{"formula": "cubic MoZnBa₂O₆", "sg": "Fm-3m, No. 225", "case": "external pressure of 16 GPa", "xc": "HSE06@PBE", "calculated direct band gap [eV]": 4.277}
{"formula": "cubic perovskite SnKI₃", "sg": "Pm-3m, No. 221", "xc": "r2SCAN", "calculated direct band gap [eV]": 0.400}
{"formula": "trigonal WSSe", "sg": "P3m1, No. 156", "experimental value": "WSSe (alloy, P63/mmc): optical gap = 1.77 eV (1 layer, micro-photoluminescence peak)", "xc": "HSE06@PBE", "calculated direct band gap [eV]": 1.471}
{"formula": "tetragonal LiNaH₂", "sg": "P4/mmm, No. 123", "case": "+2% isotropic strain within the (001) plane", "xc": "HSEsol", "calculated direct band gap [eV]": 4.808}
{"formula": "tetragonal Zr₂BiKO₆", "sg": "I-42m, No. 121", "xc": "LDA+U", "calculated direct band gap [eV]": 2.517}
{"formula": "monoclinic SnGe₄Te₅", "sg": "Cm, No. 8", "case": "+2.4% isotropic strain within the (001) plane", "xc": "HSE06@PBE", "remark": "doubtful: the step to a band edge, which was taken from another method's bands, may not hold here", "calculated direct band gap [eV]": 0.845}
{"formula": "In5Ga3Te8", "sg": "C2", "case": "+1.5% shear strain between [100] and [010]", "xc": "HSE06", "calculated direct band gap [eV]": 0.900}
{"formula": "trigonal SnHfS₄", "sg": "P3m1, No. 156", "case": "-1% isotropic strain within the (0001) plane", "xc": "PBE0", "calculated direct band gap [eV]": 3.330}